{"formula": "SnSi₆CGe₆", "sg": "No. 8", "xc": "GFN1-xTB (tight binding)", "cell volume per atom [Å3/atom]": 21.3}
{"formula": "Pb4GaTaO8", "sg": "Cmmm", "case": "at 4 GPa", "xc": "DFT-r2SCAN", "cell volume per atom [Å3/atom]": 14.0}
{"formula": "Sn₂NbS₅Se", "sg": "No. 156", "case": "[112̄0] axis strained uniaxially by -0.75%", "xc": "rev-vdW-DF2", "cell volume per atom [Å3/atom]": 22.0}
{"formula": "Zn₂Hg₃Mg₂Te₇", "sg": "No. 160", "xc": "DFT-HSE06", "cell volume per atom [Å3/atom]": 33.0}
{"formula": "AgInTe2", "sg": "I-42d", "case": "at 2 GPa", "xc": "MACE-MPA-0 (machine-learned potential)", "cell volume per atom [Å3/atom]": 33.4, "experiment": "AgInTe2 (I-42d) at ambient pressure: volume = 33.02 Å³/atom (diffraction)"}
{"formula": "VRuCoNi", "sg": "Pmmm", "xc": "AM05", "cell volume per atom [Å3/atom]": 11.5}
{"formula": "Au₈Ni", "sg": "No. 139", "xc": "DFT-PBEsol", "cell volume per atom [Å3/atom]": 16.3}
{"formula": "ULi₄O₅", "sg": "No. 87", "case": "+2.25% (001) biaxial strain", "xc": "MACE-MPA-0 (machine-learned potential)", "cell volume per atom [Å3/atom]": 10.7}
{"formula": "AlB₂ (aluminum diboride)", "sg": "No. 191", "case": "[11̄00] axis strained uniaxially by +1%", "xc": "DFT-r2SCAN", "cell volume per atom [Å3/atom]": 8.5}
{"formula": "In2ZnN", "sg": "Cmcm", "xc": "PET-OMat-S (machine-learned potential)", "cell volume per atom [Å3/atom]": 17.8}
{"formula": "Fe₂USi₂", "sg": "No. 139", "xc": "PET-OMat-S (machine-learned potential)", "cell volume per atom [Å3/atom]": 14.4}
{"formula": "AuCs₂Sb", "sg": "No. 63", "xc": "PET-OMat-S (machine-learned potential)", "cell volume per atom [Å3/atom]": 43.8}
{"formula": "PbSrCu₂Lu₂S₆", "sg": "No. 38", "xc": "DFT-HSE06", "cell volume per atom [Å3/atom]": 21.2}
{"formula": "Zn₂BaAs₂", "sg": "No. 164", "xc": "r2SCAN-L", "cell volume per atom [Å3/atom]": 24.1, "experiment": "Zn2BaAs2 (Pnma): volume = 23.19 Å³/atom (diffraction)"}
{"formula": "IrFe₅Si₂", "sg": "No. 115", "xc": "SOGGA11", "cell volume per atom [Å3/atom]": 12.0}
{"formula": "gray As", "sg": "R-3m", "case": "-1.2% biaxial strain in the (0001) plane", "xc": "DFT (LDA)", "cell volume per atom [Å3/atom]": 20.2, "experiment": "unstrained As (R-3m): volume = 21.52 Å³/atom (299 K, diffraction)"}